C$_{22}$H$_{32}$NiO$_{4}$P$_{2}$S$_{4}$ (P-1) / r²SCAN+rVV10 / NN H–C separation 1.08 Å / NN C–O separation 1.35 Å / minimum C–C interatomic distance 1.38 Å / NN P–O separation 1.59 Å / NN P–S separation 2.01 Å / NN Ni–S separation 2.22 Å
BaSr$_{4}$Zn (P4/mmm) / DFT (r2SCAN) / real part of the dielectric function at 633 nm -8.4 / Im(ε) at 633 nm 8.4
Bi$_{2}$(SeO$_{3}$)$_{3}$ (P2$_{1}$/c) / hybrid DFT (HSE06) / calculated min. direct gap 4.87 eV / calculated E$_{g}$^SOC 4.05 eV
LaNiIrSnP (P4/nmm) / DFT (r2SCAN) / elastic tensor component C$_{11}$ 236 GPa / elastic tensor component C$_{12}$ 108 GPa / elastic tensor component C$_{13}$ 92.5 GPa / elastic tensor component C$_{33}$ 244 GPa / elastic tensor component C$_{44}$ 93.3 GPa / elastic tensor component C$_{66}$ 108 GPa
C$_{8}$H$_{10}$O$_{4}$ (P-1) / r²SCAN+rVV10 / average volume per atom 8.5 Å³/atom [experimental value: volume 9.17 Å³/atom (173 K, diffraction)]
V$_{12}$P$_{7}$ (P-6) / DFT (r2SCAN) / elastic tensor component C$_{11}$ 343 GPa / elastic tensor component C$_{12}$ 144 GPa / elastic tensor component C$_{13}$ 146 GPa / elastic tensor component C$_{33}$ 343 GPa / elastic tensor component C$_{44}$ 143 GPa
NiRuIrPt (P4mm) / DFT (r2SCAN) / modulus of the ruthenium nuclear quadrupole coupling e²Qq/h 13.3 MHz / highest NQR transition frequency for Ru 4.00 MHz
Pb$_{2}$(Se$_{2}$)(SeH)$_{2}$ (P1) / r²SCAN+rVV10 shifted to the HSE06 gap / principal refractive index at 589 nm (37° from a) 3.29 / refractive index (589 nm, 14° from c) 3.50 / refractive index at 589 nm in a direction 35° from the b axis 4.18